| compound | symmetry | case | experiment | method | remark | result |
|---|---|---|---|---|---|---|
| orthorhombic ordered Sn₀.₅Si₀.₅O₂ | No. 31 | -0.75% biaxial strain parallel to (100) | - | PBEsol | - | unit-cell parameter a 2.979 Å; cell length b 9.036 Å; cell length c 4.396 Å; ρ 5.916 g/cm³; nearest-neighbor distance averaged over all atoms 1.854 Å; shortest Sn–X distance (X in the first shell) 2.003 Å |
| InGa4AlSb6 | Cm | -1.5% biaxial strain in the (001) plane | - | LDA | - | average volume per atom 28.3 Å3/atom |
| Zn3S2Se | P3m1 | at 3 GPa | - | PBEsol | - | hole effective mass mh* harmonically averaged over directions 0.318 m₀ |
| antiferrodistortive SrTiO₃ | - | -2% biaxial strain parallel to (001) | - | PBE | - | strain energy per atom 10.01 meV/atom; mean in-plane normal stress in the tension-positive convention -6.421 GPa |
| trigonal HfTe₂ | No. 164 | - | - | PBE+D3(BJ) | doubtful | average volume per atom 28.6 Å3/atom |
| YScGaN3 | P3m1 | - | - | PET-OMAD-S (machine-learned potential) | - | bulk modulus B0 187 GPa |
| orthorhombic NiSi | No. 62 | +1.6% biaxial strain in (001), no Poisson relaxation | - | PBEsol | doubtful | strain energy per atom 7.893 meV/atom |
| TiIrO4 | Cmmm | +1.8% shear strain between [010] and [100] | - | LAK | - | calculated band gap 0.00 eV |
| cubic Co₂SiO₄ | No. 227 | +1.6% biaxial strain parallel to (110) | unstrained Co2SiO4 (Pnma): volume = 10.54 Å³/atom (diffraction) | PBEsol | - | average volume per atom 9.5 Å3/atom |
| tetragonal BaSrHf₂O₆ | No. 123 | uniaxial strain ε = -1% along [110] | - | PET-OMAD-S+D3(BJ) (machine-learned potential) | - | average volume per atom 13.7 Å3/atom |
| rhombohedral InSbNi₂O₆ | No. 146 | -3% biaxial strain parallel to (0001) | - | PBEsol | - | ε⊥ (normal to the (0001) plane) 3.569 % |
| α-CsPbCl₃ | - | -0.8% biaxial strain parallel to (001) | - | HSE06@PBE | - | calculated band gap 2.67 eV |
| cubic LaCd₃ | No. 225 | under 3 GPa | - | PBEsol | - | calculated band gap 0.00 eV |
| rhombohedral TiNbCAs | No. 160 | - | - | PET-OMat-S (machine-learned potential) | - | bulk modulus B0 176 GPa |
| NaCl-type HoAs | - | - | - | revTPSS | not the ground state | net magnetic moment μ 1.98 μB per atom |
| orthorhombic Al₇N₂P₃As₂ | No. 44 | - | - | PET-OMat-S (machine-learned potential) | - | average volume per atom 17.9 Å3/atom |
| BiSbSeTe2 | R3m | -1.2% uniaxial strain along [0001] | - | PBE+D3(BJ) | - | strain energy per atom 0.593 meV/atom; applied uniaxial stress (σ > 0 for tension) -0.450 GPa |
| monoclinic Cs₂BiAsO₄ | No. 5 | - | - | PBEsol | - | hole effective mass mh* harmonically averaged over directions 2.237 m₀ |
| TiHfCN | P4/mmm | +2.25% biaxial strain in the (001) plane, other dimensions held | - | PBEsol | - | density of states within about 0.2 eV of the Fermi energy 0.307 states/eV per atom; mean Fermi velocity ⟨vF⟩ 6.473 10⁵ m/s |
| cubic HfZn₃ | No. 221 | - | - | PBEsol | - | density of states within about 0.2 eV of the Fermi energy 0.602 states/eV per atom; mean Fermi velocity ⟨vF⟩ 4.769 10⁵ m/s; polycrystalline shear modulus in the Voigt-Reuss-Hill approximation 49.06 GPa; VRH Young's modulus 128.9 GPa; stiffness matrix element C11 145.8 GPa; stiffness matrix element C12 100.6 GPa |
| monoclinic ZrGeSi₂O₈ | No. 12 | - | - | PBEsol | - | electron effective mass 0.83 m₀ |
| monoclinic Ge₂ZnO₃ | No. 12 | - | - | r²SCAN | - | hole effective mass mh* harmonically averaged over directions 1.196 m₀ |
| tetragonal ordered Cd₀.₅Hg₀.₅Se | No. 115 | - | - | HSE06 | - | calculated minimum direct band gap 0.684 eV |
| orthorhombic ordered W₀.₅Mo₀.₅N | No. 25 | uniaxial strain ε = +2% along [100] | - | revTPSS | - | calculated band gap 0.00 eV |